Computed values

| formula | symmetry | system | functional | remark | result | experiment |
|---|---|---|---|---|---|---|
| LaScV2O8 | I-4m2, tetragonal | - | DFT-r2SCAN | - | ω_max(Γ) of the simulation cell 929.3 cm-1; formation energy referenced to the I41/amd phases of LaVO4 and ScVO4 62.72 meV/atom | - |
| Hf3Sn | Pm-3m, cubic | - | DFT-PBEsol | doubtful | electronic DOS in a window of about ±0.2 eV centered on the Fermi energy 0.942 states/eV per atom | - |
| V2Co3Ni | Cmmm, orthorhombic | at 10 GPa | DFT-PBEsol | - | calculated bandgap 0.00 eV | - |
| Co4CuAgAl2 | Cmmm, orthorhombic | - | DFT-r2SCAN | - | mean atomic volume 12.6 Å³/atom | - |
| Cs2KCl3 | P-3m1, trigonal | - | MS0 | - | E_f -2.12 eV atom⁻¹ | - |
| In2MnCdF6 | Fm-3m, cubic | on the lattice of In2MnZnF6 | MACE-MPA-0 (machine-learned potential) | - | lowest ω_opt(Γ) (< 0 if imaginary) -70.93 cm-1 | - |
| ScInGaN3 | P3m1, trigonal | - | DFT-PBEsol | - | calculated bandgap 1.55 eV | - |
| defect stannite ZnIn2Se4 | I-42m | - | DFT (LDA) | - | calculated bandgap 0.70 eV | ZnIn2Se4 (I-42m): band gap 2.0 eV (film, 295 K, optical absorption) |
| ZnPdCu2 | P4/mmm, tetragonal | - | r2SCAN+SOC | - | electronic DOS in a window of about ±0.4 eV centered on the Fermi energy 0.226 states/eV per atom | - |
| Sr5SSe4 | I4/mmm, tetragonal | at 1 GPa | DFT-HSE06 | - | mean atomic volume 29.5 Å³/atom | - |
| Bi3S3Se2 | I4/mmm, tetragonal | - | rVV10 | - | lowest ω_opt(Γ) (< 0 if imaginary) -106.4 cm-1 | - |
| Cd6SSeTe4 | P3m1, trigonal | - | DFT-r2SCAN | - | unit-cell parameter a 4.510 Å; c-axis length 22.09 Å; density 5.532 g cm⁻³; ⟨dNN⟩ 2.730 Å | - |